DFT results

Formula; Symmetry; experimental value; Functional; Result
ScSeBr; Pmmn; -; r²SCAN+D4; "holes' least distance to the next band, among the states near their edge 0.18 eV; hole mass in the lightest direction 0.30 mₑ; hole mass in the heaviest direction 31.6 mₑ; holes' distance to the next band at their edge 0.25 eV; mean hole mass within the layers 0.40 mₑ"
bismuth(III) chloride (BiCl3); R32; -; r²SCAN+D4; "holes' least distance to the next band, among the states near their edge 0.47 eV; hole mass in the lightest direction 0.67 mₑ; hole mass in the heaviest direction 0.83 mₑ; holes' distance to the next band at their edge 0.86 eV; mean mass of the heavier carrier 0.72 mₑ; ratio of the heavier carrier's mean mass to the lighter one's 1.07"
2H-molybdenum(IV) telluride; -; -; r²SCAN+D4; "holes' least distance to the next band, among the states near their edge 0.07 eV; hole mass in the lightest direction 1.18 mₑ; hole mass in the heaviest direction 1.79 mₑ; holes' distance to the next band at their edge 0.53 eV; mean hole mass within the layers 1.18 mₑ"
tetragonal copper monoiodide; -; CuI (F-43m): hole mass 1.4 m_e (from emission band temperature shift, exciton-electron collision emission); r²SCAN+D4; "holes' least distance to the next band, among the states near their edge 0.00 eV; hole mass in the lightest direction 0.67 mₑ; hole mass in the heaviest direction 1.35 mₑ; holes' distance to the next band at their edge 0.00 eV; mean electron mass within the layers 0.24 mₑ"
Bi3SI7; P3m1; -; r²SCAN+D4; "holes' least distance to the next band, among the states near their edge 0.00 eV; hole mass in the lightest direction 2.12 mₑ; hole mass in the heaviest direction 3.04 mₑ; holes' distance to the next band at their edge 0.03 eV; mean electron mass within the layers 0.33 mₑ"
CuHgSI; Pmc2_1; -; r²SCAN+D4; "holes' least distance to the next band, among the states near their edge 0.00 eV; hole mass in the lightest direction 0.39 mₑ; hole mass in the heaviest direction 14.3 mₑ; holes' distance to the next band at their edge 0.21 eV"
dimercury sulfate (Hg2SO4); Pmma; -; r²SCAN+D4; "holes' least distance to the next band, among the states near their edge 0.71 eV; hole mass in the lightest direction 0.28 mₑ; hole mass in the heaviest direction 1.18 mₑ; holes' distance to the next band at their edge 0.84 eV; mean hole mass within the layers 0.41 mₑ"
CuHgSeCl; Pbam; -; r²SCAN+D4; "holes' least distance to the next band, among the states near their edge 0.00 eV; hole mass in the lightest direction 0.34 mₑ; hole mass in the heaviest direction 8.58 mₑ; holes' distance to the next band at their edge 0.25 eV"
NbS2Br2; C2/m; -; r²SCAN+D4; "holes' least distance to the next band, among the states near their edge 0.71 eV; hole mass in the lightest direction 1.50 mₑ; hole mass in the heaviest direction 10.4 mₑ; holes' distance to the next band at their edge 1.07 eV; distance from the electrons' edge to the other spin's 0.00 eV; distance from the holes' edge to the other spin's 0.00 eV"
Lu2Cu2Se3S; P2_1/m; -; r²SCAN+D4; "holes' least distance to the next band, among the states near their edge 0.03 eV; hole mass in the lightest direction 0.39 mₑ; hole mass in the heaviest direction 1.23 mₑ; holes' distance to the next band at their edge 0.09 eV; limited density-of-states mass of the electrons 1.25 mₑ"
Zn2Si2As3P; Fmm2; -; r²SCAN+D4; "holes' least distance to the next band, among the states near their edge 0.13 eV; hole mass in the lightest direction 0.13 mₑ; hole mass in the heaviest direction 5.41 mₑ; holes' distance to the next band at their edge 0.18 eV; mean mass of the heavier carrier 0.29 mₑ; contrast between the electrons' and the holes' directions 19.2"
AgI; Pc; -; r²SCAN+D4; "holes' least distance to the next band, among the states near their edge 0.27 eV; hole mass in the lightest direction 0.35 mₑ; holes' distance to the next band at their edge 0.33 eV; mean electron mass within the layers 0.25 mₑ"
copper monobromide-IV; P4/nmm; CuBr (F-43m): hole mass 1.4 m_e (from emission band temperature shift, exciton-electron collision emission); r²SCAN+D4; "holes' least distance to the next band, among the states near their edge 0.00 eV; hole mass in the lightest direction 1.40 mₑ; hole mass in the heaviest direction 2.30 mₑ; holes' distance to the next band at their edge 0.00 eV; mean electron mass within the layers 0.27 mₑ"
chalcostibite CuSbS2; Pnma; -; r²SCAN+D4; "holes' least distance to the next band, among the states near their edge 0.00 eV; hole mass in the lightest direction 2.01 mₑ; hole mass in the heaviest direction 3.41 mₑ; holes' distance to the next band at their edge 0.13 eV; mean electron mass within the layers 0.46 mₑ"
CsVBr3; P63/mmc; -; r²SCAN+U+rVV10; "holes' least distance to the next band, among the states near their edge 0.00 eV; hole mass in the lightest direction 5.22 mₑ; hole mass in the heaviest direction 10.79 mₑ; holes' distance to the next band at their edge 0.11 eV"
AgMnIO6; P312; -; r²SCAN+U; "holes' least distance to the next band, among the states near their edge 0.36 eV; hole mass in the lightest direction 0.92 mₑ; hole mass in the heaviest direction 1.92 mₑ; holes' distance to the next band at their edge 0.68 eV"
lutetium oxide iodide (LuOI); P4/nmm; -; r²SCAN+D4; "holes' least distance to the next band, among the states near their edge 0.00 eV; hole mass in the lightest direction 0.46 mₑ; hole mass in the heaviest direction 6.07 mₑ; holes' distance to the next band at their edge 0.17 eV; mean hole mass within the layers 0.46 mₑ"
Rb2MnBr4; I4/mmm; -; r²SCAN+U+rVV10; "holes' least distance to the next band, among the states near their edge 0.15 eV; hole mass in the lightest direction 2.00 mₑ; hole mass in the heaviest direction 4.20 mₑ; holes' distance to the next band at their edge 0.27 eV"
NbSe2Br2; C2/m; -; r²SCAN+D4; "holes' least distance to the next band, among the states near their edge 0.77 eV; hole mass in the lightest direction 1.01 mₑ; hole mass in the heaviest direction 5.79 mₑ; holes' distance to the next band at their edge 1.04 eV; distance from the electrons' edge to the other spin's 0.00 eV; distance from the holes' edge to the other spin's 0.00 eV"
Li3H(OH)2; P2_1/m; -; r²SCAN+D4; "holes' least distance to the next band, among the states near their edge 1.02 eV; hole mass in the lightest direction 5.22 mₑ; hole mass in the heaviest direction 10.05 mₑ; holes' distance to the next band at their edge 1.13 eV; ratio of the heaviest to the lightest hole mass within the layers 1.3; hole mass in the lightest direction within the layers 5.23 mₑ"
ScTeI; F-43m; -; r²SCAN+D4; "holes' least distance to the next band, among the states near their edge 0.00 eV; hole mass in the lightest direction 1.04 mₑ; hole mass in the heaviest direction 1.04 mₑ; holes' distance to the next band at their edge 0.00 eV; distance from the electrons' edge to the other spin's 0.00 eV; distance from the holes' edge to the other spin's 0.00 eV"
HgPtO2; C2/m; -; r²SCAN+D4; "holes' least distance to the next band, among the states near their edge 0.27 eV; hole mass in the lightest direction 1.15 mₑ; hole mass in the heaviest direction 5.40 mₑ; holes' distance to the next band at their edge 0.85 eV; ratio of the heaviest to the lightest hole mass within the layers 1.6; hole mass in the lightest direction within the layers 1.15 mₑ"
LiIBr2; P4_2/m; -; r²SCAN+D4; "holes' least distance to the next band, among the states near their edge 0.63 eV; hole mass in the lightest direction 1.02 mₑ; hole mass in the heaviest direction 1.94 mₑ; holes' distance to the next band at their edge 0.84 eV; limited density-of-states mass of the electrons 3.16 mₑ"
2H-molybdenum(IV) selenide; -; MoSe2 (P63/mmc): hole mass 0.6 m_e (monolayer, 80 K, micro-ARPES); r²SCAN+D4; "holes' least distance to the next band, among the states near their edge 0.33 eV; hole mass in the lightest direction 0.89 mₑ; hole mass in the heaviest direction 1.07 mₑ; holes' distance to the next band at their edge 0.96 eV; mean hole mass within the layers 0.89 mₑ"
TaTe4I; P-1; -; r²SCAN+D4; "holes' least distance to the next band, among the states near their edge 0.22 eV; hole mass in the lightest direction 0.37 mₑ; hole mass in the heaviest direction 1.54 mₑ; holes' distance to the next band at their edge 0.32 eV; ratio of the heaviest to the lightest electron mass within the layers 5.0; electron mass in the lightest direction within the layers 0.46 mₑ"
CaNiO2; Fd-3m; -; r²SCAN+U; "holes' least distance to the next band, among the states near their edge 0.00 eV; hole mass in the lightest direction 1.49 mₑ; hole mass in the heaviest direction 1.49 mₑ; holes' distance to the next band at their edge 0.00 eV; distance from the electrons' edge to the other spin's 0.10 eV; distance from the holes' edge to the other spin's 0.51 eV"
BiSI; P3m1; -; r²SCAN+D4; "holes' least distance to the next band, among the states near their edge 0.34 eV; hole mass in the lightest direction 0.89 mₑ; hole mass in the heaviest direction 1.86 mₑ; holes' distance to the next band at their edge 0.50 eV; greatest mass of either carrier in any direction 2.13 mₑ"
germanium(II) selenide (GeSe); Pnma; -; r²SCAN+D4; "holes' least distance to the next band, among the states near their edge 0.11 eV; hole mass in the lightest direction 0.58 mₑ; hole mass in the heaviest direction 1.55 mₑ; holes' distance to the next band at their edge 0.44 eV; mean electron mass within the layers 1.22 mₑ"
tetragonal BiOI; P4/nmm; -; r²SCAN+D4; "holes' least distance to the next band, among the states near their edge 0.00 eV; hole mass in the lightest direction 0.51 mₑ; hole mass in the heaviest direction 10.53 mₑ; holes' distance to the next band at their edge 0.13 eV; mean hole mass within the layers 0.51 mₑ"
Cd6Se5Br2; I-4m2; -; r²SCAN+D4; "holes' least distance to the next band, among the states near their edge 0.00 eV; hole mass in the lightest direction 0.70 mₑ; hole mass in the heaviest direction 14.28 mₑ; holes' distance to the next band at their edge 0.00 eV; mean electron mass within the layers 0.15 mₑ"
hexagonal GST147; P-3m1; hole mass 0.46 m_e (conductivity mass, strongly degenerate p-type); r²SCAN+D4; "holes' least distance to the next band, among the states near their edge 0.17 eV; hole mass in the lightest direction 0.10 mₑ; hole mass in the heaviest direction 0.72 mₑ; holes' distance to the next band at their edge 0.38 eV; complexity factor of the electrons 8.2"
defect chalcopyrite CdGa2Se4; I-4; -; r²SCAN+D4; "holes' least distance to the next band, among the states near their edge 0.00 eV; hole mass in the lightest direction 0.91 mₑ; hole mass in the heaviest direction 1.05 mₑ; holes' distance to the next band at their edge 0.00 eV; distance from the electrons' edge to the other spin's 0.00 eV; distance from the holes' edge to the other spin's 0.00 eV"